DFT results

r2SCAN run on calcium gallium sulfide CaGa2S4 (Imma), (001) surface plane (remark: perhaps lowered by a distortion) finished: surface energy = 0.60 J/m²
G0W0 from r2SCAN (with r2SCAN's spin-orbit coupling added) run on lanthanum bismuth oxide La3BiO7 (Cmcm) finished: calculated least direct gap by G0W0 with spin-orbit coupling = 3.37 eV, calculated excess of the least direct gap over the band gap by G0W0 with spin-orbit coupling = 0.28 eV
r2SCANh run on Al2GeS (I-42d) finished: volume = 21.8 Å³ per atom
RPBE run on calcium rhodium boride Ca2Rh5B4 (Fmmm), (010) surface plane finished: adsorption energy of CO by RPBE = -2.171 eV
r2SCAN run on TaRh intermetallic (P4/mmm), (100) surface plane finished: surface energy = 2.79 J/m²
r2SCAN+rVV10 run on PbTi2O6 (Pbcn), (310) surface finished: surface energy = 1.29 J/m²
HSE06 run on MnSiO3 (C2/c) finished: largest atomic moment = 4.24 μB, magnetisation = 0.00 T, lead of parallel spins over the best other order = -23 meV per magnetic atom
r2SCAN+D4 run on Bi3 Sb1 Te6(10-2) slab (P21/m) finished: surface energy = 0.17 J/m²
r2SCAN+rVV10 run on silver bismuth tungsten selenide Ag18Bi5WSe18 (P1) finished: volume = 23.5 Å³ per atom
r2SCAN run on iron aluminum germanide Fe3Al2Ge (P-3m1), (10-10) surface plane finished: surface energy = 1.70 J/m²
r2SCAN+U run on lead zirconium titanium oxide Pb2ZrTiO6 (P4mm) finished: net magnetic moment = 0.00 μB per atom
r2SCAN run on Y2NiInSn5 (Amm2) finished: net magnetic moment = 0.00 μB per atom
r2SCAN run on BaInAs (P4/nmm) finished: formation energy = -0.89 eV per atom
r2SCAN+rVV10 run on niobium telluride NbTe5 (Cmcm), (021) surface plane finished: surface energy = 0.26 J/m²
r2SCAN run on MgTiNi intermetallic (P4/nmm), (001) surface plane (remark: on (001), N next to Mg, H to Mg and Ni) finished: barrier to splitting adsorbed NH3 in r2SCAN = 1.31 eV, barrier to splitting gaseous NH3 in r2SCAN = 0.60 eV, transition-state energy for splitting NH3 in r2SCAN = 0.6 eV
r2SCAN+rVV10 run on zirconium antimonide ZrSb (P63/mmc) finished: volume = 25.3 Å³ per atom
HSE06 run on calcium zinc oxide CaZn7O8 (P3m1) finished: calculated band gap = 2.80 eV
r2SCAN, for its lowest face run on Ti5CN4 (R-3m) finished: surface energy = 1.56 J/m², work function = 2.99 eV
r2SCAN run on Be1 N4 Si2 Zn1 (Pc), spin polarization neglected finished: density = 4.16 g/cm³, cohesive energy = 5.36 eV/atom
HSE06 run on barium lead telluride BaPb3Te4 (Cmmm) finished: calculated least direct gap = 1.49 eV
PBEsol run on CuNbO3 (C2/m), (111) surface (remark: perhaps lowered by a distortion) finished: surface energy = 0.54 J/m²
r2SCAN run on titanium vanadium oxide Ti2VO5 (C2/c), (11-2) surface plane finished: surface energy = 1.38 J/m²
r2SCAN run on CrTaO4 (I41md) finished: shear modulus = 115 GPa, Young's modulus = 296 GPa [experiment: CrTaO4 (alloy, P42/mnm): shear modulus = 107 GPa, Young's modulus = 268 GPa]
r2SCAN run on copper arsenide Cu3As (P63/mmc) finished: formation energy = 0.06 eV per atom [experiment: Cu3As (phase not stated): formation enthalpy = -2.8 kcal/mol (298 K)]